Computed values

| Crystal | Symmetry | System | Functional | Remark | Calculated band gap [eV] | experimental value |
|---|---|---|---|---|---|---|
| VSnSe4 | C2/m | sheet, 2 layers | r2SCAN+rVV10 | - | 0.00 | - |
| ordered Mg₀.₅Zn₀.₅O | - | (001) thin film, about 9 Å thick ({100} on the underlying cubic axes), with Sn for the outermost Zn | HSE06@PBE | - | 3.24 | - |
| Cl₆Rb₂Sb | - | (111) thin film, about 12 Å thick | BLYP | - | 0.00 | - |
| Ga4As3P | P-43m | - | HSE06@PBE | - | 1.21 | Ga4As3P (alloy, F-43m): band gap 1.72 eV (film, photoluminescence) |
| ScHf5 | P-62m | (10-10) surface, 19.1 Å film | GGA-PBE | - | 0.00 | - |
| HfZrO4 | P21/m | (010) surface, 3.6 Å film | GGA-PBE | - | 3.75 | - |
| ordered InP₀.₅Sb₀.₅ | R3m, #160 | (11-20) slab, 8.8 Å film | r2SCAN meta-GGA | - | 1.24 | - |
| AuPd | - | (001) thin film, about 12 Å thick ({111} on the underlying cubic axes), with Pt for the outermost Pd | revPBE | - | 0.00 | - |
| vacancy-ordered double perovskite Br₆Cs₂Sn | Fm-3m, #225 | - | GGA-PBEsol | - | 1.27 | - |
| CuPt-ordered GaInAs2 | R3m | (11-20) surface, 4.2 Å film | GGA-PBEsol | - | 1.56 | Ga0.5In0.5As (alloy): band gap 0.8 eV (polycrystal, 100 K, direct, n = 5e16 to 2.5e18 cm-3, photoconductivity) |
| ordered AuAl₁.₂₅Ga₀.₇₅ | P-43m, #215 | - | GGA-PBE | - | 0.00 | - |
| ordered Cd₀.₇₅Hg₀.₂₅Se | Pm, #6 | - | r2SCAN meta-GGA | - | 0.51 | - |
| CuGaO₂ | R3m, #160 | isolated sheet, 1 layer | rev-vdW-DF2 | - | 0.00 | bulk CuGaO2 (phase not stated): optical gap 3.6 eV (direct absorption edge, at F and L points) |
| Ge₂Mg₆Si | Immm, #71 | (100) slab, 4.5 Å film | HSE06 hybrid DFT | - | 0.84 | - |
| FeNiB | Fmmm | (110) surface, 7.1 Å film | DFT-LDA | - | 0.00 | - |
| brookite O₂Ti | Pbca, #61 | (010) slab, 4.6 Å film | HSE06 hybrid DFT | - | 4.92 | bulk O2Ti (brookite, Pbca): band gap 3.0 eV |
| ordered W₀.₅Mo₀.₅C | Imm2, #44 | (100) slab, 5.8 Å film | GGA-PBE | - | 0.00 | bulk W0.5Mo0.5C (hexagonal, P-6m2): band gap 0 eV (a metal, no gap) |
| 3R-S₂W | - | isolated sheet, 2 layers | HSE06 hybrid DFT | - | 1.98 | S2W (R3m): optical gap 2.02 eV (film, 1 layer, photoluminescence band centre) |
| W2Mo3S3Se7 | Cm | - | r2SCANh | - | 1.47 | - |
| N₂SiZn | R3m, #160 | (11-20) slab, 9.2 Å film | HSE06@PBE | - | 2.46 | - |
| ordered AlP₀.₂₅Sb₀.₂₅As₀.₅ | Pm, #6 | - | HSE06@PBE | - | 1.31 | - |
| LaNbO₈Si₂ | I-4m2, #119 | - | HSEsol | - | 3.82 | - |
| Sb₂Se₃ | - | isolated sheet | DFT-LDA | - | 0.45 | - |
| As₂MgSn | R3m, #160 | (11-20) slab, 6.4 Å film | r2SCAN meta-GGA | - | 0.16 | - |
| ordered Sn₀.₅Ge₀.₅BrI | P2/m, #10 | isolated sheet, 3 layers | HSE06@PBE | - | 2.36 | - |
| As₄Ga₃In₃Sb₂ | Cm, #8 | (010) slab, 19.2 Å film | r2SCAN meta-GGA | - | 0.55 | - |
| AlGaSe₃ | Cc, #9 | - | DFT-LDA | - | 1.32 | - |
| ordered In₀.₅Al₀.₅P₀.₅As₀.₅ | P3m1, #156 | - | HSE06 hybrid DFT | - | 1.66 | - |
| MgZnSi2O6 | R3 | - | mBJ | - | 6.27 | - |
| BiSbSe₂Te | R3m, #160 | isolated sheet, 3 layers | PBEsol+D3 | - | 0.46 | bulk BiSbSe2Te (tetradymite solid solution, R-3m): band gap 0.3 eV (77 K, scanning tunneling spectroscopy) |
| Pd₂Rh | P-3m1, #164 | (0001) slab, 20.2 Å film | DFT-LDA | - | 0.00 | - |
| BiSSbTe₂ | R3m, #160 | isolated sheet, 3 layers | HSE03 | doubtful: the gap is so narrow that the bands may be crossed or inverted | 0.13 | - |